Calculated properties

tetragonal FrLiZnPo₂ (I4̄m2)
functional: PET-MAD-S 1.6 (machine-learned potential)
volume per atom: 34.8 Å3/atom

KLa2TaO6 (R3), Cs substituting for K, 1 in 4
functional: HSE06
computed largest eigenvalue gap in the neighborhood of the Fermi level: 5.186 eV
computed energy separation between the highest filled and lowest empty states: 5.186 eV

tetragonal potassium silver vanadium oxide (KAg₂VO₄) (I4̄2m)
functional: PET-MAD-S 1.6+D3(BJ) (machine-learned potential)
remark: doubtful: it relaxed to a cell whose proportions differ from the given one's by over 8%
volume per atom: 14.8 Å3/atom

monoclinic Si₃GeS₄ (Cm)
functional: HSE06+D3(BJ)
volume per atom: 21.7 Å3/atom

CrB-type ZrSi, Mn_Zr center, sublattice concentration 1/12
functional: MACE-MPA-0 (machine-learned potential)
substitution energy: 2.32 eV

monoclinic Pd-Au-In compound Pd₂Au₄In₃ (C2/c)
functional: r2SCAN
volume per atom: 18.2 Å3/atom

MgScPt4Si2 (Amm2), neutral Mg-on-Si antisite (9-fold site), 24-atom cell, from the pure elements
functional: r2SCAN+SOC
remark: doubtful: it includes the strain energy of another functional's geometry
E_f: 0.81 eV

trigonal strontium platinum gallium germanide (Sr₃PtGa₃Ge₂) (P31m), V_Sr× center, 27-atom simulation cell
functional: HSE12s
density of states within about 0.4 eV of the Fermi energy: 0.308 states/eV per atom

tetragonal niobium selenide (Nb₅Se₄) (I4/m), Y_Nb center (7-fold site), sublattice concentration 1/15
functional: HISS
density of states within about 0.4 eV of the Fermi energy: 0.367 states/eV per atom

orthorhombic Y-Cu-Al compound YCu₃Al₂ (Cmcm)
functional: HSE06
density of states within about 0.4 eV of the Fermi energy: 0.324 states/eV per atom

cubic Ti-V-Ir compound TiV₂Ir (F4̄3m)
functional: PBEsol
heat of formation: -0.50 eV atom⁻¹

rhombohedral zinc hafnium nitride (ZnHfN₂) (R3̄m), (112̄0) facet, slab thickness = 6.6 Å
functional: HSE06
average nearest-neighbor distance ⟨dNN⟩: 1.869 Å
film thickness measured between the outermost atomic centers: 5.282 Å
minimum interatomic distance: 1.806 Å

orthorhombic Ta₂NbVW₂Mo₂ (Cmcm)
functional: PET-MAD-S 1.6 (machine-learned potential)
volume per atom: 16.3 Å3/atom

monoclinic scandium gallium aluminum nitride (Sc₂GaAlN₄) (Pm), Sc_Al× center, relative to the pure elements, supercell of 32 atoms
functional: SevenNet-l3i5 (machine-learned potential)
E_f: -0.35 eV

rhodium arsenide (RhAs), (100) thin film, approximately 11 Å thick, with Sb on the outermost As sites
functional: HSE06
density of states within about 0.2 eV of the Fermi energy: 0.293 states/eV per atom

rhombohedral TaBSe (R3̄m), freestanding sheet, 1 layer thick
functional: HSE06+D3(BJ)
density of states within about 0.2 eV of the Fermi energy: 0.155 states/eV per atom

tetragonal cobalt boride (Co₂B) (I4/mmm)
functional: r2SCAN+rVV10
density of states within about 0.4 eV of the Fermi energy: 1.029 states/eV per atom
spin polarization near the Fermi level: -71.32 %
maximum spin magnetic moment on a single atom: 1.118 μ_B
expt.: Co2B (I4/mcm): ordered moment = 0.764 μB (for Co, saturation magnetization)

tetragonal hafnium titanium niobium nitride (HfTi₃Nb₂N₆) (P4/mmm), Zr_Hf center, sublattice concentration 1/4
functional: r2SCAN
remark: doubtful
substitution energy: 0.03 eV

RuO2 (Pa-3), As substituting for O, 1 in 16
functional: SevenNet-0 (machine-learned potential)
substitution energy: 4.17 eV

rhombohedral Mn-Ga compound MnGa (R3̄m), Hg_Ga center (site 2 of 3), sublattice concentration 1/13
functional: r2SCAN
density of states within about 0.4 eV of the Fermi energy: 0.585 states/eV per atom
spin polarization near the Fermi level: -38.60 %
total spin magnetic moment of the cell: 38.99 μ_B
maximum spin magnetic moment on a single atom: 3.467 μ_B

rhombohedral indium gallium aluminum antimonide (In₄GaAl₃Sb₈) (R3m)
functional: r2SCAN
computed largest eigenvalue gap in the neighborhood of the Fermi level: 0.360 eV
computed energy separation between the highest filled and lowest empty states: 0.360 eV

orthorhombic In₃GeO₆ (Cmc2₁), Sn_In center (5-fold site), sublattice concentration 1/12
functional: HSE06
density of states within about 0.4 eV of the Fermi energy: 0.075 states/eV per atom

hexagonal Hf-Sn compound Hf₅Sn₄ (P6₃/mcm), Ga_Sn center (8-fold site), sublattice concentration 1/16
functional: r2SCAN
density of states within about 0.4 eV of the Fermi energy: 0.498 states/eV per atom

tetragonal strontium calcium molybdenum oxide (SrCaMo₂O₈) (I4̄)
functional: HSE06
directionally averaged hole effective mass (harmonic mean): 2.336 mₑ
enthalpy of mixing ΔH_mix from the I41/a end members SrMoO₄ and CaMoO₄: 7.407 meV per atom

Pd5AgZn4 (P4/mmm)
functional: HSEsol
density of states within about 0.2 eV of the Fermi energy: 0.210 states/eV per atom

Ca3GeS4 (Pmm2), P substituting for S (next to 2 Ca and 4 Ge), 1 in 16
functional: HSE06
computed largest eigenvalue gap in the neighborhood of the Fermi level: 1.850 eV
computed energy separation between the highest filled and lowest empty states: 0.000 eV

tetragonal La-Co-Al compound LaCoAl₆ (P4/mmm), Zn_Al center (5-fold site), sublattice concentration 1/24
functional: r2SCAN+SOC
density of states within about 0.4 eV of the Fermi energy: 0.394 states/eV per atom

monoclinic Ga₃AlN₃As (Pm)
functional: r2SCAN
density of states within about 0.4 eV of the Fermi energy: 0.039 states/eV per atom

monoclinic scandium indium aluminum nitride (Sc₃InAl₂N₆) (C2/m), V_Al× center, relative to the pure elements, supercell of 36 atoms
functional: PET-OMat-S (machine-learned potential)
E_f: 7.14 eV

hexagonal Nb₄InC₂P (P6̄m2), (112̄0) facet, slab thickness = 8.0 Å
functional: r2SCAN+SOC
work function φ: 3.79 eV

tetragonal Ti-Sn compound Ti₂Sn (I4/mmm), (001) facet, slab thickness = 18.0 Å
functional: HSE06
computed band gap Eg: 0.00 eV

PdNi2Au3Sn6 (P-3m1), (10-10) surface, 10.7 Å film
functional: r2SCAN
density of states within about 0.2 eV of the Fermi energy: 0.483 states/eV per atom